How well do first-principles methods describe C7H3KN2O6 (C2/c)?

Volume: calculated: r2SCAN+rVV10 11.36 Å³/atom | measured: 12.21 Å³/atom (298 K, diffraction)